Simulation summary

AM05 gives the (1 0 0) beta-bismuth fluoride surface (16.3 Å film) a calculated direct band gap of 4.482 eV. vdW-DF3-opt2 gives a neutral Cd vacancy (site 1 of 6) in Cd8S7Se [Pmm2] (32-atom cell, from the pure elements) (remark: doubtful: it includes the strain energy of another functional's geometry) a defect formation energy of 3.7 eV. DFT-PBEsol gives the (1 0 0) tetragonal double perovskite barium holmium tantalate surface (5.9 Å film) a magnetization M of 0.4 μB per atom. AM05 gives AgNb6Pt [#200] an electronic density of states near the Fermi level (within about 0.4 eV) of 1.073 states/eV per atom. hybrid DFT (HSE06) gives Cl substituting for B in HfFe5B2 [Immm] (12.5% Cl) a M_tot per cell of 49.7 Bohr magnetons and a highest spin magnetic moment among all atomic sites of 2.899 Bohr magnetons. DFT-PBEsol predicts that La replacing U in Al3Ni2U [#65] (1 in 6) has an electronic density of states near the Fermi level (within about 0.4 eV) of 1.068 states/eV per atom, a spin polarisation near the Fermi level of 8.60 %, a M_tot per cell of 1.641 Bohr magnetons and a highest spin magnetic moment among all atomic sites of 1.698 Bohr magnetons. In the lab, Ge3U (Pm-3m) shows a volume of 18.60 Å³/atom (diffraction). PBEsol+SOC predicts that Ge3U [#221] has a volume per atom of 18 Å³/atom. r2SCAN+rVV10 predicts that the (11-20) surface of Sc4Cu2ZnAl [R-3m] (9.3 Å film) has an electronic density of states near the Fermi level (within about 0.2 eV) of 0.879 states/eV per atom. HSEsol predicts that the (11-20) surface of YbHgSn [P63mc] (4.8 Å film) (remark: doubtful: the cells may differ in a second way, such as a distortion that only some of them made, so their differences needn't come from the stated change) has a work function of 4.1 eV. hybrid DFT (HSE06) gives Hf4ZrC5 [I4/m] a calculated Eg of 0.0 eV. DFT (r2SCAN) predicts that Re replacing Pt in Cu3Pt [#221] (1 in 8) has an a-axis length of 3.681 Å, a ⟨dNN⟩ (dopant site, 12-fold coordination) of 2.587 Å and a change in average atomic volume of -0.145 %. DFT-PBEsol predicts that HfTaMnAu9 [I4/mmm] has an electronic density of states near the Fermi level (within about 0.4 eV) of 0.949 states/eV per atom, a spin polarisation near the Fermi level of -15.96 %, a highest spin magnetic moment among all atomic sites of 4.270 Bohr magnetons and an energy of mixing ΔE_mix (reference states: Hf2MnAu9 and Ta2MnAu9, both in space group P4/mmm) of -2.799 meV per atom. PBEsol+D3(BJ) predicts that the (1 0 0) Ca2MgSe3 surface [#71] (8.1 Å film) has an ionization energy of 4.7 eV. DFT (r2SCAN) gives the (1 0 1) Au4Fe surface [#139] (8.4 Å film) a work function of 5.0 eV. DFT (r2SCAN) gives Ge3Pd3RuSi [#6] a ρ of 8.987 g/cm³, a mean nearest-neighbour distance of 2.454 Å, an a-axis length of 5.779 Å, a cell parameter along the b axis of 3.310 Å, a unit cell dimension c of 6.437 Å and a lattice angle β of the conventional cell of 90.02 deg. SevenNet-l3i5 (machine-learned potential) predicts that SrLa2ZrO6 [R3] has an isotropic shear modulus μ (Hill approximation) of 43.66 GPa, a Hill-averaged Young's modulus of 114.5 GPa, a single-crystal elastic constant C11 of 198.0 GPa, a single-crystal elastic constant C12 of 105.0 GPa, a single-crystal elastic constant C13 of 61.77 GPa and a single-crystal elastic constant C33 of 115.4 GPa. r2SCAN+rVV10 gives a neutral missing F atom (5-fold site) in CrF5Rb2 [#123] (32-atom cell) a M_tot per cell of 1 Bohr magnetons and a highest spin magnetic moment among all atomic sites of 3.055 Bohr magnetons. Experiment gives VCl3 (R-3) a band gap of 2.08 eV (film, 1 layer, 4.3 K, scanning tunnelling spectroscopy). DFT (r2SCAN) predicts that VCl3 [R-3] has a calculated Eg of 0.5 eV. AM05 gives Al3Cu2Ni [#123] an electronic density of states near the Fermi level (within about 0.4 eV) of 0.228 states/eV per atom. DFT (r2SCAN) gives a neutral missing Rh atom in Ga3NiRh2 [#123] (24-atom cell, from the pure elements) a defect formation energy of 1.3 eV. DFT-PBEsol predicts that Pb7Se6Te [#12] has a lowest optical phonon frequency at Γ (imaginary shown as negative) of 27.74 cm⁻¹. DFT (r2SCAN) predicts that the (0 1 0) AlBIn2Sb4 surface [#8] (4.3 Å film) has an ionization energy of 5.2 eV. r2SCAN+D3(BJ) predicts that an atomically thin sheet of S3Sn2Te [#12] (2 layers) has a cleavage energy Ecl of 0.3 J/m². r2SCAN+SOC gives the (11-20) surface of Au2GeSb [R-3m] (7.9 Å film) (remark: doubtful: it includes the strain energy of another functional's geometry) a γ_surf of 0.6 J/m². hybrid DFT (HSE06) predicts that CuIn4AlSe8 [P-42m] has a calculated largest gap near EF of 1.298 eV and a calculated energy separation between the highest filled and lowest empty states of 1.298 eV. DFT (r2SCAN) gives a neutral missing Al atom in AlCa2LaN [#123] (30-atom cell) a mean outward NN displacement Δr around the defect of 0.077 Å and a maximum host-atom displacement of 0.108 Å. MACE-MPA-0+D3(BJ) (machine-learned potential) gives the (1 0 1) BiCsSr surface [#129] (9.6 Å film) a γ_surf of 0.4 J/m². HSEsol predicts that the (1 1 0) AuC2Na surface [#123] (10.5 Å film) has an ionization energy of 6.2 eV. DFT-PBEsol predicts that AlCo2IrY2 [#12] has a volume per atom of 16 Å³/atom. optPBE-vdW predicts that the (10-10) surface of Ti2Ge [P-62m] (17.9 Å film) has an electronic density of states near the Fermi level (within about 0.2 eV) of 0.925 states/eV per atom. DFT-PBEsol gives a neutral Rb vacancy in Rb2TeO2F4 [I4/m] (36-atom cell, from the pure elements) a defect formation energy of 5.6 eV. DFT (r2SCAN) gives B replacing C (site 2 of 2) in C3Sn2Zr5 [#12] (1 in 9) an electronic density of states near the Fermi level (within about 0.4 eV) of 0.279 states/eV per atom.